Computed values

Crystal, Space group, Case, Functional, Remark, Result, lab value
RhCo, Pm-3m, -, WC, doubtful: it includes the strain energy of another functional's geometry, formation energy 0.21 eV/atom, -
MgGeO3, C2/m, under biaxial strain of -2% in the (001) plane, MACE-MPA-0 (machine-learned potential), -, cell volume per atom 11.0 A^3/atom, "unstrained MgGeO3 (C2/c): volume 10.88 Å³/atom (293 K, diffraction)"
PbBaZr2O6, P4/mmm, -2% [100] uniaxial strain, DFT-HSE06, -, calculated Eg (direct) 4.701 eV, -
Al4Ga3P5As2, R3m, -, PET-OMat-S (machine-learned potential), -, formation energy -0.51 eV/atom, -
ordered Sn0.5Si0.5C, P63mc, -, DFT-PBE, -, cell volume per atom 13.3 A^3/atom, -
TiO2, Fd-3m, "-2.4% strain along [001], no Poisson relaxation", DFT-PBE, -, lowest ω_opt(Γ) (< 0 if imaginary) -85.42 cm^-1; one-third of the trace of the high-frequency dielectric tensor 3.204; directionally averaged long-wavelength refractive index 1.790; refractive index difference ne − no -0.023, "unstrained TiO2 (anatase, I41/amd): refractive index 2.554 (at 589 nm); unstrained TiO2 (rutile, P42/mnm): electronic permittivity 7.33 (low temperature), size of the birefringence 0.287 (visible)"
C16 Zr2Ni, I4/mcm, under biaxial strain of +3% in the (100) plane, DFT-PBEsol, -, cell volume per atom 18.1 A^3/atom, unstrained Zr2Ni (I4/mcm): volume 18.47 Å³/atom (diffraction)
NaMgAs, P4/nmm, "-1.5% strain along [100], no Poisson relaxation", GW (G0W0 from PBE), -, calculated Eg (direct) 1.873 eV, -